Crystal	Symmetry	lab value	Theory	K0 [GPa]
monoclinic In2 Rh1 Si2	C2/m	-	r²SCAN	98
orthorhombic Cr2 O4 Si1	Fddd	bulk modulus = 95 GPa	r²SCAN	118
Th4SbTe3	P4/mmm	-	r2SCAN+rVV10	90
monoclinic Al1 O6 V3	C2	-	r2SCAN+U	155
tetragonal Hf1 Mo1 N1	P4/nmm	-	r²SCAN	268
orthorhombic Al1 Cr1 Mg1 S4	Imma	-	r²SCAN	88
cubic Au1 Ga1 Li2	F-43m	-	r²SCAN	69
tetragonal Mo4 Nb5 Ti2	I4/mmm	-	r²SCAN	187
Ag2Al2Te3S	C2	-	r2SCAN+rVV10	52
Co2ZnSi	P4/mmm	-	r²SCAN	197
orthorhombic Cu1 Ge1 P1 S1	Pca21	-	r2SCAN+rVV10	88
orthorhombic N1 Sc1 Ti2	Cmmm	-	r2SCAN+rVV10	128
monoclinic Ca1 Te4 Y2	P2/m	-	r2SCAN+rVV10	37
K4MnO4	P-1	-	r²SCAN	41
cubic Sb1 Th1	Fm-3m	bulk modulus = 84 GPa (high-pressure X-ray diffraction)	r2SCAN+rVV10	87
orthorhombic C1 Hf1 Ti2	Cmmm	-	r²SCAN	140